triclinic AlPS3Se (P1); DFT-r2SCAN; E_form: -0.6 eV per atom
trigonal F2O6P2Zr (P-3m1), +1% biaxial strain parallel to (0001); HSE06+D3(BJ); calculated band gap Eg: 6.0 eV
tetragonal Cu2GaInSe4 (I-42m); DFT-PBEsol (remark: doubtful); basal-plane (⊥ c) lattice thermal conductivity at T = 300 K: 7.761 W m⁻¹ K⁻¹
ZrWMoN2 (Cc); DFT-PBEsol; θD from the mean sound velocity: 505.5 K
LiCu2VSe2S2 (P2); DFT (LDA) (remark: doubtful); conduction-band effective mass: 1.53 m₀
HfTaZnGa (I-4m2); DFT-PBEsol; E_form: -0.2 eV per atom
SnSTe (P63mc), +2% uniaxial strain along [1-100]; rVV10; softest optical mode frequency at q = 0 (negative if unstable): 24.19 cm-1
cubic Co2GeSn3 (Pn-3m); DFT-HSE06; V/N: 18 A^3/atom
YAt3 (Cmcm); rVV10; V/N: 40 A^3/atom
trigonal S2Si (P3_221), pressure: 3 GPa; r2SCAN+D3(BJ)-ATM; V/N: 20 A^3/atom [experiment: S2Si (I-42d) at ambient pressure: volume 21.34 Å³/atom (diffraction)]
cubic AlO3Sb (Pm-3m); DFT-r2SCAN; D_calc: 6.321 g/cm^3; average nearest-neighbor distance ⟨dNN⟩: 2.017 Å; a-axis length: 3.725 Å; average of the 12 shortest interatomic distances from the Sb site: 2.634 Å
orthorhombic Ba3Cu2O5 (Immm); DFT-r2SCAN; DOS within ~0.2 eV of EF: 0.208 states/eV per atom
monoclinic Au3CuSb8 (C2/m); DFT-PBEsol; V/N: 25 A^3/atom
rock-salt AgCl (Fm-3m); vdW-DF3-opt2; V/N: 21 A^3/atom [experiment: volume 21.33 Å³/atom (diffraction)]
rhombohedral CoF6Pt (R-3); SevenNet-l3i5 (machine-learned potential); softest optical mode frequency at q = 0 (negative if unstable): 101.6 cm-1
LaScNi2Sn2 (P-3m1); DFT (LDA); E_form: -0.7 eV per atom